DFT results

When RbNbCl6 (space group R-3) (at 8 GPa) is calculated with r²SCAN (remark: without LO-TO splitting), the highest phonon wavenumber at q = 0 (without LO–TO splitting) is 403 cm^-1. We ran HSE on rhombohedral BaTiO$_3$ (-2.4% uniaxial strain parallel to [1$\bar{1}$00]) and found that its calculated electronic band gap is 3.7 eV. In the lab, BaTiO3 (perovskite) shows a band gap of 3.2 eV (approximate, undoped). When Li (space group Im-3m) (-2.4% uniaxial strain along [001]) is calculated with GGA-PBEsol, the density of states within about 0.2 eV of the Fermi energy is 0.483 states/eV per atom, the average v$_F$ is 8.341 10⁵ m/s, the ħω_p (directional average) is 6.712 eV, the ħω_p,ab is 6.697 eV, the free-carrier plasma energy in the c direction is 6.743 eV and the mean ρ$_0$ × λ over crystal directions is 9.416 10⁻¹⁶ Ω m². In experiments on unstrained Li (Im-3m), the plasma energy is 6.4 eV (by fitting optical data) and the plasma energy is 6.4 eV (Drude fit to optical data). We ran SevenNet-l3i5 (machine-learned potential) on rhombohedral Hf$_2$WAl$_3$ intermetallic (space group R$\bar{3}$m) and found that its shear modulus (VRH average) is 52.73 GPa, its polycrystalline Young's modulus (Hill) is 136.4 GPa, its C11 is 189.2 GPa, its C12 is 94.30 GPa, its C13 is 66.32 GPa and its C33 is 166.6 GPa.